DFT results

[DFT (r2SCAN)] La6Ru3Bi (#11): volume = 30 Å³ per atom
[r²SCAN+U] PbMo(BO3)2 (R-3): volume = 12 Å³ per atom
[DFT (r2SCAN)] ZnIn2Ga (#123): volume = 21 Å³ per atom
[DFT (r2SCAN)] BaYRh4 (F-43m): volume = 19 Å³ per atom
[DFT (r2SCAN)] CoRhAs6 (C2/m): volume = 18 Å³ per atom
[DFT (r2SCAN)] Na3VO2S2 (Pbca): volume = 19 Å³ per atom [experiment: volume = 19.02 Å³/atom (diffraction)]
[r²SCAN+rVV10] Ba2Ag3AuBi4 (#115): volume = 29 Å³ per atom
[DFT (r2SCAN)] Ag5ZnSb (#123): volume = 19 Å³ per atom
[DFT (r2SCAN)] RhPd14Zn (#38): volume = 15 Å³ per atom
[DFT (r2SCAN)] Sr2Pt4Ge3As (#115): volume = 20 Å³ per atom
[r²SCAN+rVV10] Tl2AuBr4 (P4/mmm): volume = 34 Å³ per atom
[DFT (r2SCAN)] Mg2IrAg (#225): volume = 16 Å³ per atom
[DFT (r2SCAN)] Ca2Ni2Si (#71): volume = 19 Å³ per atom
[DFT (r2SCAN)] Ti5Ru4Ga (#123): volume = 15 Å³ per atom
[r²SCAN+U] VF3 (#15): volume = 13 Å³ per atom [experiment: VF3 (R-3c): volume = 12.95 Å³/atom (diffraction)]
[r²SCAN+rVV10] Sr3In4Bi4 (#71): volume = 33 Å³ per atom